Computed values

[DFT-PBEsol] Al1 B1 N1 P1 (space group Pmc21): bulk modulus B = 168 GPa
[PET-OMAD-S (machine-learned potential)] CuIn2Sn2 (space group I4/mmm): bulk modulus B = 52 GPa
[MEAM (force field)] Mn3CoNi4 (space group Cmmm) (remark: doubtful: it relaxed to a cell whose proportions differ from the given one's by over 8%): bulk modulus B = 170 GPa
[DFT-r2SCAN] In3P2Sb (space group P3m1): bulk modulus B = 56 GPa
[EAM (force field)] Co3 Pd1 (space group Pmmm): bulk modulus B = 176 GPa
[DFT-PBE] rocksalt ZrN (space group Fm-3m): bulk modulus B = 253 GPa [expt.: bulk modulus = 248 GPa]
[PET-OMAD-S (machine-learned potential)] Ag10 K1 Y1 (space group P6/mmm): bulk modulus B = 79 GPa
[MACE-MPA-0 (machine-learned potential)] Al6NP2As3 (space group P3m1): bulk modulus B = 85 GPa